DFT results

Calculations on AlNbO₄ (No. 119) with PBEsol yield a volume of 11 Å³ per atom. With r2SCAN, we obtain for Sc₄Se₃O₄ (No. 38) a volume of 15 Å³ per atom. Calculations on GaAlB₂As₄ (No. 38) with SevenNet-l3i5 (machine-learned potential) yield a volume of 18 Å³ per atom. With MACE-MPA-0 (machine-learned potential), we obtain for BeZnTe₂ (No. 160) ((0001) plane strained biaxially by +2.4%) a volume of 27 Å³ per atom. Calculations on La₂SbTe (No. 12) with PET-MAD-S 1.6 (machine-learned potential) yield a volume of 35 Å³ per atom. With PBEsol, we obtain for MoRu₂Si (No. 123) a volume of 13 Å³ per atom. Calculations on GeSe (No. 63) with r2SCAN+rVV10 yield a volume of 26 Å³ per atom. Measurements on GeSe (Pnma) find a volume of 22.57 Å³/atom (diffraction). Calculations on RbCl₂F (No. 123) (uniaxial strain ε = +1% along [100]) with PET-MAD-S 1.6 (machine-learned potential) yield a volume of 27 Å³ per atom. With PBEsol, we obtain for LiScC (No. 216) (uniaxial strain ε = -1% along [111]) a volume of 12 Å³ per atom. With r2SCAN+SOC, we obtain for ZnInGaZrN₄ (No. 6) a volume of 14 Å³ per atom. Calculations on Ta₂Li (No. 11) (at p = 10 GPa) with r2SCAN yield a volume of 16 Å³ per atom. Calculations on SeAsPO₆F₂ (No. 143) with rVV10 yield a volume of 14 Å³ per atom. Calculations on Ti₂S (No. 194) with HISS yield a volume of 16 Å³ per atom. When Ti2S (Pnnm) is measured, the volume is 14.72 Å³/atom (diffraction). With HSE06, we obtain for Sc₂NiAs (No. 38) ((001) plane strained biaxially by -1%) a volume of 17 Å³ per atom. Calculations on AgC₂N₃ (No. 62) with r2SCAN+rVV10+SOC yield a volume of 14 Å³ per atom. In the lab, it shows a volume of 14.53 Å³/atom (diffraction). Calculations on Cs₂TaF₄ (No. 69) with PBEsol (remark: doubtful: it relaxed to a cell whose proportions differ from the given one's by over 8%) yield a volume of 20 Å³ per atom. With MACE-MPA-0 (machine-learned potential), we obtain for Co₄HfNbSi₄ (No. 65) (uniaxial strain ε = +1.6% along [100]) a volume of 13 Å³ per atom. With HSE06, we obtain for A15 Ta₃Au (No. 223) a volume of 18 Å³ per atom. Experiment gives it a volume of 17.78 Å³/atom (diffraction). Calculations on Sn₂GeSi₆C (No. 8) with PET-MAD-S 1.6 (machine-learned potential) yield a volume of 21 Å³ per atom. Calculations on InBNAs (No. 38) with PET-OMat-S+D3(BJ) (machine-learned potential) yield a volume of 20 Å³ per atom. Calculations on Ca₄Au₄As₃P (No. 42) with AM05 yield a volume of 22 Å³ per atom. With LDA, we obtain for KSrIrH₆ (No. 216) a volume of 12 Å³ per atom. With PBEsol, we obtain for K₂Li₂SeS (No. 74) a volume of 22 Å³ per atom. With LAK, we obtain for AuNi₂Zn (No. 119) a volume of 14 Å³ per atom. Calculations on Li2InGaSe4 (I-4) with SevenNet-0+D3(BJ) (machine-learned potential) yield a volume of 24 Å³ per atom. Calculations on Zr8MgAl (P4/m) with TM yield a volume of 22 Å³ per atom. Calculations on CaAgSI (No. 166) with vdW-DF3-opt1 yield a volume of 27 Å³ per atom. With HSE06, we obtain for TaCo₂Sb₂ (No. 164) a volume of 21 Å³ per atom. Calculations on Mg₂Sc₂MoWO₈ (No. 12) with r2SCAN+D3(BJ)-ATM (remark: not the ground state) yield a volume of 12 Å³ per atom. Calculations on MgZn₃Se₂Te₂ (No. 156) with HSE06 yield a volume of 27 Å³ per atom. With HSE06, we obtain for Sr2OS (R-3m) a volume of 22 Å³ per atom. Calculations on L10 NiFe (P4/mmm) with PBEsol yield a volume of 11 Å³ per atom. In experiments on NiFe (P4/mmm), the volume is 11.49 Å³/atom (diffraction).